VOCl (No. 59) by LAK => volume 16.9 Å³ per atom [observed: volume 16.44 Å³/atom (diffraction)]
GaSb-I by HSE06 => volume 29.1 Å³ per atom
CeVO4 (I41/amd) by optB88-vdW => volume 14.6 Å³ per atom [observed: volume 14.73 Å³/atom (diffraction)]
ErPO4 (I41/amd) by vdW-DF-cx => volume 11.7 Å³ per atom [observed: volume 11.73 Å³/atom (diffraction)]
Tl4CdI6 (No. 128) by PBE => volume 40.6 Å³ per atom [observed: volume 37.20 Å³/atom (293 K, diffraction)]
trigonal Te (No. 152) by SCAN => volume 33.7 Å³ per atom [observed: volume 33.77 Å³/atom (diffraction)]
perovskite BaZrS3 (Pnma) by PBE0 => volume 24.9 Å³ per atom
C15 NbCo2 (Fd-3m) by r²SCAN0 => volume 13.9 Å³ per atom [observed: volume 12.95 Å³/atom (diffraction)]